DFT results

Co2Se3 (cobalt sesquiselenide) (space group P2_1/m) (-0.5% uniaxial strain along [001]) was studied in AM05, where its average DOS within approximately ±0.2 eV of the Fermi level equals 0.764 states/eV per atom.
Within HISS, A15 Nb3Al (space group Pm-3n) (-1% uniaxial strain along [001]) is found to have a volume per atom of 17.2 Å³ per atom.
SnGe3Se3Te (space group Pm) (+1.12% shear strain between [010] and [100]) was studied in LDA, where its calculated minimum direct band gap equals 0.316 eV.
CoAu2In (space group Pmmm) was studied in PBEsol, where its average DOS within approximately ±0.4 eV of the Fermi level equals 0.825 states/eV per atom, its max. atomic spin moment ms equals 0.599 μB, its MAE (positive for easy axis) equals -0.011 meV/atom, its magnetocrystalline anisotropy energy density (positive for an easy axis) equals -0.107 MJ/m³, its atomic orbital magnetic moment (most magnetic element) equals 0.040 μB and its VRH shear modulus G equals 46.37 GPa.
Within PBEsol, Ni2WTiSi4 (space group P2/m) is found to have a heat of formation of -0.42 eV/atom.
Within r2SCAN, VFeCo4S8 (space group R3m) (remark: doubtful: it includes the strain energy of another functional's geometry) is found to have a heat of formation of -0.51 eV/atom.
Zr2CoPtCu2Sn2 (space group P-4m2) was studied in LDA (remark: doubtful: it includes the strain energy of another functional's geometry), where its heat of formation equals -0.48 eV/atom.
Within r2SCAN, Al2Zn3O6 (space group R3m) is found to have a conduction-band effective mass of 0.33 m_0.
Within r2SCAN, Al2Ga4NSb5 (space group Pm) is found to have an average first-shell bond length around the Ga site of 2.380 Å.
Within SevenNet-0 (machine-learned potential), In2BaO4 (space group P2_1/m) (+0.8% biaxial strain in the (100) plane) is found to have a volume per atom of 16.5 Å³ per atom. Experiment gives unstrained In2BaO4 (P21/c) a volume of 14.68 Å³/atom (diffraction).
Sr2NH (strontium nitride hydride) (space group Fd-3m) was studied in vdW-DF-cx, where its directionally averaged hole effective mass (harmonic mean) equals 4.342 m_0.
Within r2SCAN-L, SrGeH6 (space group Fm-3m) is found to have a conduction-band effective mass of 0.39 m_0.
Au2KPO4 (space group I-42m) was studied in r2SCAN, where its calculated density equals 7.554 g/cm³, its mean nearest-neighbor separation equals 1.907 Å, its a-axis lattice constant equals 5.931 Å, its c-axis length equals 6.598 Å and its mean Au-site bond distance (CN = 4) equals 2.378 Å.
Within r2SCAN, Cu2GeSe3 (copper germanium selenide) (space group Cc) is found to have a volume per atom of 21.6 Å³ per atom. Measurements on it find a volume of 21.48 Å³/atom (293 K, diffraction).
Ga2S2Te (space group R-3m) (-2% biaxial strain in the (0001) plane) was studied in r2SCAN+D4, where its calculated band gap equals 0.00 eV.
SnCdAg2Se3Te (space group Amm2) was studied in PET-OMat-S (machine-learned potential), where its bulk modulus B0 equals 39 GPa.